Crystal	Symmetry	Case	experiment	Method	Remark	Result
GaAlS2Se	Cm	+0.5% biaxial strain in the (100) plane	-	DFT-PBEsol	-	atomic volume 22.6 A^3/atom
ordered Cs$_{0.5}$K$_{0.5}$AlPb	P4mm, #99	-	-	DFT-PBEsol	-	polycrystalline shear modulus in the Voigt-Reuss-Hill approximation 8.52 GPa; Hill Young's modulus E$_{H}$ 21.49 GPa; C$_{11}$ 37.85 GPa; C$_{12}$ 15.91 GPa; C$_{13}$ 9.14 GPa; C$_{33}$ 13.43 GPa
In$_{7}$PAs$_{6}$	R3m, #160	-	-	DFT-PBEsol	without LO-TO splitting	top zone-centre optical mode 309 cm⁻¹
Zn$_{4}$In$_{3}$Pd	P4/mmm, #123	-	-	HISS	-	theoretical band gap 0.00 eV
GaCo$_{3}$Sc$_{2}$	R$\bar{3}$m, #166	under uniaxial strain of +1% in the [1$\bar{1}$00] direction	-	r2SCAN+rVV10	-	theoretical band gap 0.00 eV
GaIrO$_{4}$	I4$_{1}$md, #109	-	-	DFT-HSE06	-	theoretical band gap 0.00 eV
wurtzite ZnSe	P63mc	+1% uniaxial strain along [11-20], other dimensions held	unstrained ZnSe (wurtzite, P63mc): band gap 2.8 eV	PBE0	-	theoretical band gap 3.04 eV
SnHf$_{2}$SSe$_{5}$	P3m1, #156	-	-	rev-vdW-DF2	-	harmonic average of the effective mass of holes over crystal directions 0.273 mₑ
VZrS$_{4}$	Cm, #8	-	-	r2SCAN+D3(BJ)	-	mass density 3.815 g cm⁻³; mean nearest-neighbour (NN) spacing 2.424 Å; a 11.96 Å; lattice constant b 3.388 Å; c 5.896 Å; β (conventional cell) 99.96 °
Al$_{2}$In$_{2}$N$_{3}$P	Pmm2, #25	in the unit cell of Ga$_{2}$Al$_{2}$N$_{3}$P	-	DFT (LDA)	doubtful: the gap is so narrow that the bands may be crossed or inverted	theoretical smallest direct gap 0.136 eV
ZnBa$_{2}$O$_{3}$	C2/c, #15	-	-	DFT-r2SCAN	-	static ε$_{r}$ 18.7
NbO (niobium(II) oxide)	Pm$\bar{3}$m, #221	biaxial ε$_{∥}$ = +1%, (110) plane	unstrained NbO (Pm-3m): volume 12.44 Å³/atom (diffraction)	DFT-HSE06	-	atomic volume 12.5 A^3/atom
Ni2AgGa2	P-3m1	on the lattice of Pt2AgGa2	-	DFT-PBEsol	without LO-TO splitting	top zone-centre optical mode 171 cm⁻¹
ZnAg$_{2}$SiSe$_{4}$	I$\bar{4}$2m, #121	in the unit cell of Ag$_{2}$ZnSiS$_{4}$	-	B3PW91	-	theoretical smallest direct gap 2.246 eV
W3TiC2Si2	P3m1	-	-	DFT-PBEsol	without LO-TO splitting	top zone-centre optical mode 671 cm⁻¹
CdBeO$_{2}$	P$\bar{4}$m2, #115	-	-	r2SCAN+D3(BJ)	-	wavenumber of the lowest-lying optical phonon at the Brillouin zone centre (negative if imaginary) 165.8 cm⁻¹; mean electronic dielectric constant ε$_{∞}$ 4.457; direction-averaged n(0) 2.111